DFT results

r²SCAN predicts that Ba5Ga5Sn (space group P-6m2) has a N(E) within ~0.4 eV of EF of 0.355 states/eV per atom.

PET-OMat-S (machine-learned potential) predicts that SrPdSb₂O₆ (space group R3) has a cell volume per atom of 16 A^3/atom.

r²SCAN gives Ca2OS (space group I-42d) a cell volume per atom of 21 A^3/atom.

PET-MAD-S 1.6 (machine-learned potential) predicts that VMo₃Au₂ (space group P1) has a polycrystalline shear modulus in the Voigt-Reuss-Hill approximation of 45.79 GPa, an E_Hill of 126.9 GPa, a ν_VRH of 0.386, an isotropic aggregate VP of 4.400 km/s, a polycrystalline shear wave velocity of 1.898 km/s and a Debye temperature from elastic constants of 253.6 K.

PBEsol gives Mn₃Fe₂Ni₂ (space group Imm2) (at 15 GPa) (remark: doubtful) a cell volume per atom of 10 A^3/atom.

PBEsol+DMFT predicts that SnMo2S5Te (space group P3m1) has a largest screened d-shell local moment in the paramagnetic phase of 0.087 Bohr magnetons, a max. instantaneous d moment of 1.767 Bohr magnetons and a quasiparticle mass enhancement factor m*/mb of 1.101.

r2SCAN+D4 gives C₃₈H₅₂N₂Te₂ (space group P1̄) (remark: doubtful: it includes the strain energy of another functional's geometry) a ΔEf of -0.1 eV atom⁻¹.

rev-vdW-DF2 gives Bi₄Se₃ (space group R3̄m) a cell volume per atom of 31 A^3/atom.

PBEsol gives Pb2CdSn2S5 (space group R-3m) (+1% biaxial strain in the (0001) plane, other dimensions held) a strain-induced change in total energy of 1.560 meV/atom and an average in-plane stress (tensile positive) of 1.412 GPa.

r²SCAN predicts that In₂AlB₂N₅ (space group Cm) has a unit-cell parameter a of 9.728 angstrom, a b of 2.998 angstrom, a unit-cell edge length c of 7.689 angstrom, a density of 5.755 g/cm^3, an average nearest-neighbor distance ⟨dNN⟩ of 1.748 angstrom and a ∠(a, c) of the conventional cell of 116.3 °.

r²SCAN gives Mg3BN3 (space group P4/mmm) (+1.5% biaxial strain in the (100) plane, other dimensions held) a strain-induced change in total energy of 4.714 meV/atom and an average in-plane stress (tensile positive) of 4.917 GPa.

HSE06 gives BaTiPb₂O₆ (space group P4mm) a calculated E_gap of 1.4 eV.

vdW-DF-C09 predicts that BaSrIrO₄ (space group I4mm) (remark: doubtful: it includes the strain energy of another functional's geometry) has an energy relative to the ordered Cmcm structure of -8.120 meV/atom.

LDA gives Ba₃SeO₆ (space group R3̄) a calculated Eg^dir of 2.904 eV.

SevenNet-l3i5 (machine-learned potential) gives Ag₃Cu₂NiBi₂ (space group R3m) (remark: without LO-TO splitting) a highest optical phonon frequency at Γ of 157 cm⁻¹.

r²SCAN gives AlB₄N₃As₂ (space group R3m) a cell volume per atom of 10 A^3/atom.

BLYP predicts that BeCd3S2Se2 (space group R3m) (remark: doubtful: it includes the strain energy of another functional's geometry) has a ΔEf of -0.7 eV atom⁻¹.

PET-OMAD-S (machine-learned potential) gives TiAl2 (space group I41/amd) (+1.5% biaxial strain in the (001) plane, other dimensions held) a strain-induced change in total energy of 5.319 meV/atom and an average in-plane stress (tensile positive) of 3.568 GPa.

HISS predicts that Sr₂UCu₂S₅ (space group C2/m) (+3% uniaxial strain along [001]) has a maximum local spin moment of 1.882 Bohr magnetons.

GW (G0W0 from PBE) gives C₇H₃F₂N (space group P2₁/m) (at 3 GPa) a calculated Eg^dir of 5.459 eV.

DD-PBE0 predicts that SnSi₃O₈ (space group Cmmm) has a calculated E_gap of 6.3 eV.

PBEsol gives CeCo₂Al₃ (space group P6/mmm) a N(E) within ~0.2 eV of EF of 1.349 states/eV per atom, a spin polarization near the Fermi level of 5.55 %, a maximum local spin moment of 0.200 Bohr magnetons, a polycrystalline shear modulus in the Voigt-Reuss-Hill approximation of 60.93 GPa, an E_Hill of 157.5 GPa and a single-crystal elastic constant C11 of 182.4 GPa.

r2SCAN-L gives NiPtF6 (space group P312) a maximum local spin moment of 1.687 Bohr magnetons.

WC gives Sc₂PdZn (space group Fm3̄m) a N(E) within ~0.2 eV of EF of 0.628 states/eV per atom and an average band velocity magnitude at EF of 4.651 10⁵ m/s.

PBEsol gives In5P2Sb3 (space group Immm) (+3.38% shear strain between [100] and [001]) a calculated E_gap of 0.0 eV.

HSE06 predicts that Ti3TaRu3Co (space group P4mm) has a calculated E_gap of 0.0 eV.

optB86b-vdW predicts that CaLaY₂Te₄ (space group Cmmm) (remark: doubtful: it includes the strain energy of another functional's geometry) has an energy relative to the ordered P2/m structure of 17.74 meV/atom.

Experimentally, La2O3 (Ia-3) has a volume of 18.62 Å³/atom (diffraction). MACE-MPA-0 (machine-learned potential) gives C-type La₂O₃ a cell volume per atom of 19 A^3/atom.

BEEF-vdW predicts that BaMnNiAs₂ (space group I4̄m2) (spins parallel) has a N(E) within ~0.4 eV of EF of 0.638 states/eV per atom, a spin polarization near the Fermi level of 42.05 % and a maximum local spin moment of 3.262 Bohr magnetons.

PBEsol gives Sc4NiPt3Cu4Sn4 (space group P-43m) a N(E) within ~0.4 eV of EF of 0.364 states/eV per atom.

SG4 predicts that CsBaBi (space group P4/nmm) (at 3 GPa) has a cell volume per atom of 44 A^3/atom.

PBEsol gives WCo₄Al₃ (space group I4/mmm) a cell volume per atom of 12 A^3/atom.